HSE gives a Ga atom occupying a Sn lattice site (GaSn) in rhombohedral Cd2SnSiO6 (No. 146) (1 in every 4 substituted) a calculated largest Eg near the Fermi energy of 2.873 eV, a total magnetization of the cell of 1 Bohr magnetons and a maximum spin magnetic moment on a single atom of 0.128 Bohr magnetons.
AM05 gives a neutral S-on-Zn antisite (site 2 of 2) in MgZn2S3 (P31m) (36-atom cell) a calculated largest Eg near the Fermi energy of 1.416 eV and a calculated E_LUMO − E_HOMO of 1.416 eV.
DD-RSH-CAM gives a neutral S vacancy (site 5 of 5) in Hf2Sn2S5Se3 (P3m1) (48-atom cell) (remark: doubtful: the moment doesn't fit the electron count, so bands are partly filled on this k-mesh) a calculated largest Eg near the Fermi energy of 0.460 eV, a calculated E_LUMO − E_HOMO of 0.000 eV, a total magnetization of the cell of 1.5 Bohr magnetons and a maximum spin magnetic moment on a single atom of 0.129 Bohr magnetons.
HSE gives a neutral interstitial O atom (O_i) in orthorhombic PBr5 (No. 57) (48-atom supercell) a calculated largest Eg near the Fermi energy of 2.210 eV and a calculated E_LUMO − E_HOMO of 2.210 eV.
DSH predicts that a neutral Sn-on-In antisite (SnIn) in orthorhombic In2SnMoO8 (No. 65) (24-atom supercell) (remark: doubtful: the run may have ended in a false, metastable or unconverged electronic or spin state) has a calculated largest Eg near the Fermi energy of 1.409 eV, a calculated E_LUMO − E_HOMO of 0.000 eV, a total magnetization of the cell of 0.000 Bohr magnetons and a maximum spin magnetic moment on a single atom of 0.492 Bohr magnetons.
HSE predicts that neutral interstitial P (P_i) in triclinic In6AlP5Sb2 (No. 1) (28-atom supercell) has a calculated largest Eg near the Fermi energy of 0.274 eV and a calculated E_LUMO − E_HOMO of 0.000 eV.
HSE gives a neutral interstitial H atom (H_i) in monoclinic InGaN2 (No. 7) (32-atom supercell) a calculated largest Eg near the Fermi energy of 1.460 eV and a calculated E_LUMO − E_HOMO of 0.000 eV. Experiment gives In0.5Ga0.5N (alloy, wurtzite, P63mc) a band gap of 1.75 eV (film, 295 K, optical absorption).
PBEsol+D3 predicts that monoclinic BaSF (No. 12) has a calculated largest Eg near the Fermi energy of 2.393 eV and a calculated E_LUMO − E_HOMO of 2.393 eV. Measurements on it find a band gap of 2.7 eV (optical reflectance).